Calculated properties

rhombohedral Mg₂ZrGeO₆ (space group R3) by SevenNet-0 (machine-learned potential) → elastic constant C44 63.31 GPa, Poisson's ratio (Hill average) 0.284, longitudinal speed of sound in a polycrystal 7.062 km/s, transverse speed of sound in a polycrystal 3.877 km/s, elastic Debye temperature 578.4 K
trigonal TiZrMo₄N₆ (space group P3m1) by MACE-MPA-0 (machine-learned potential) → elastic constant C44 147.4 GPa
rhombohedral Li₂CdMn₃O₈ (space group R3̄m) by MACE-MPA-0 (machine-learned potential) → elastic constant C44 24.75 GPa
tetragonal Ba₃Zr₂S₄Te₃ (space group I4mm) by PET-OMAD-S (machine-learned potential) → elastic constant C44 15.89 GPa, Poisson's ratio (Hill average) 0.308, longitudinal speed of sound in a polycrystal 3.478 km/s, transverse speed of sound in a polycrystal 1.830 km/s, elastic Debye temperature 194.4 K
Cd2Hg2S3Se (space group P3m1) by PET-OMat-S (machine-learned potential) → elastic constant C44 14.42 GPa, Poisson's ratio (Hill average) 0.353, longitudinal speed of sound in a polycrystal 3.418 km/s, transverse speed of sound in a polycrystal 1.631 km/s, elastic Debye temperature 180.9 K
MgLi5P (space group P4/mmm) by PET-OMat-S (machine-learned potential) → elastic constant C44 8.44 GPa, Poisson's ratio (Hill average) 0.278, longitudinal speed of sound in a polycrystal 5.792 km/s, transverse speed of sound in a polycrystal 3.212 km/s, elastic Debye temperature 402.9 K
tetragonal MgHgSe₂ (space group P4̄m2), cell parameters taken from CdHgSe₂ by CHGNet 0.3.0 (machine-learned potential) → elastic constant C44 4.86 GPa, Poisson's ratio (Hill average) 0.436, longitudinal speed of sound in a polycrystal 2.819 km/s, transverse speed of sound in a polycrystal 0.946 km/s, elastic Debye temperature 102.8 K
wurtzite mercury telluride by PET-MAD-S 1.6 (machine-learned potential) → elastic constant C44 11.24 GPa, Poisson's ratio (Hill average) 0.342, longitudinal speed of sound in a polycrystal 2.749 km/s, transverse speed of sound in a polycrystal 1.349 km/s, elastic Debye temperature 137.1 K [expt.: HgTe (F-43m): Poisson's ratio = 0.344 (isotropic average of measured elastic constants), longitudinal speed of sound = 2.76 km/s (298 K); HgTe (zincblende, F-43m): Debye temperature = 143 K (T → 0 limit, from elastic constants, ultrasonic pulse superposition)]
hexagonal Y₂InGaS₆ (space group P6̄m2) by MACE-MPA-0 (machine-learned potential) → elastic constant C44 29.80 GPa, Poisson's ratio (Hill average) 0.390, longitudinal speed of sound in a polycrystal 4.817 km/s, transverse speed of sound in a polycrystal 2.047 km/s, elastic Debye temperature 238.6 K
tetragonal PbSi₄C₅ (space group I4̄) by SevenNet-l3i5 (machine-learned potential) → elastic constant C44 152.3 GPa, Poisson's ratio (Hill average) 0.244, longitudinal speed of sound in a polycrystal 7.804 km/s, transverse speed of sound in a polycrystal 4.542 km/s, elastic Debye temperature 660.9 K
trigonal In₂AlNP₂ (space group P3m1) by GGA-PBE → elastic constant C44 33.26 GPa
CdZn2SeTe2 (space group P3m1) by Stillinger-Weber (force field) → elastic constant C44 23.82 GPa, Poisson's ratio (Hill average) 0.314, longitudinal speed of sound in a polycrystal 3.903 km/s, transverse speed of sound in a polycrystal 2.033 km/s, elastic Debye temperature 222.9 K
trigonal Ta₂CrC₃ (space group P3̄m1) by PET-OMat-S (machine-learned potential) → elastic constant C44 197.4 GPa, Poisson's ratio (Hill average) 0.227, longitudinal speed of sound in a polycrystal 6.354 km/s, transverse speed of sound in a polycrystal 3.775 km/s, elastic Debye temperature 569.5 K
trigonal InGa₂N₂As (space group P3m1) by PET-OMat-S (machine-learned potential) → elastic constant C44 34.39 GPa, Poisson's ratio (Hill average) 0.315, Vickers hardness (empirical estimate) 6.004 GPa, longitudinal speed of sound in a polycrystal 5.007 km/s, transverse speed of sound in a polycrystal 2.602 km/s, elastic Debye temperature 338.3 K
red mercuric iodide by MACE-MPA-0+D3(BJ) (machine-learned potential) → elastic constant C44 2.86 GPa, Poisson's ratio (Hill average) 0.342 [expt.: Poisson's ratio = 0.328 (tetragonal, 293 K, Hill average of single-crystal elastic constants, ultrasonic pulse)]
rock-salt tantalum carbide by GGA-PBEsol → elastic constant C44 183.8 GPa, Poisson's ratio (Hill average) 0.226, longitudinal speed of sound in a polycrystal 6.688 km/s, transverse speed of sound in a polycrystal 3.979 km/s, elastic Debye temperature 590.6 K [expt.: C44 = 153 GPa (B1, single crystal, ultrasonics), Poisson's ratio = 0.24 (experiment of Brown et al. 1966), Debye temperature = 590 K (rock salt, powder, calorimetric, specific heat)]
CaF2-type PtGa₂ by GGA-PBEsol → elastic constant C44 29.63 GPa
tetragonal Al₂BiAs (space group P4̄m2) by GGA-PBE → elastic constant C44 36.43 GPa, Poisson's ratio (Hill average) 0.258, longitudinal speed of sound in a polycrystal 4.213 km/s, transverse speed of sound in a polycrystal 2.408 km/s, elastic Debye temperature 262.2 K
tetragonal CsBiNb₂O₇ (space group P4/mmm) by MACE-MPA-0 (machine-learned potential) → elastic constant C44 18.79 GPa, Poisson's ratio (Hill average) 0.300, longitudinal speed of sound in a polycrystal 4.549 km/s, transverse speed of sound in a polycrystal 2.431 km/s, elastic Debye temperature 318.7 K
trigonal HgSnNAs (space group P3m1) by GGA-PBE (remark: doubtful) → elastic constant C44 11.49 GPa, Poisson's ratio (Hill average) 0.328, longitudinal speed of sound in a polycrystal 3.413 km/s, transverse speed of sound in a polycrystal 1.728 km/s, elastic Debye temperature 201.6 K
trigonal Hg₆S₅Se (space group P3m1) by PET-MAD-S 1.6 (machine-learned potential) → elastic constant C44 10.94 GPa, Poisson's ratio (Hill average) 0.385, longitudinal speed of sound in a polycrystal 3.061 km/s, transverse speed of sound in a polycrystal 1.325 km/s, elastic Debye temperature 149.0 K
trigonal Cd₂SeTe (space group P3m1) by GGA-PBEsol → elastic constant C44 11.89 GPa
trigonal MgSnN₂ (magnesium tin nitride) (space group P3m1) by PET-MAD-S 1.6 (machine-learned potential) → elastic constant C44 55.54 GPa
Sc2CaTiO6 (space group R3) by SevenNet-l3i5 (machine-learned potential) → elastic constant C44 62.41 GPa, Poisson's ratio (Hill average) 0.311, longitudinal speed of sound in a polycrystal 8.080 km/s, transverse speed of sound in a polycrystal 4.230 km/s, elastic Debye temperature 612.5 K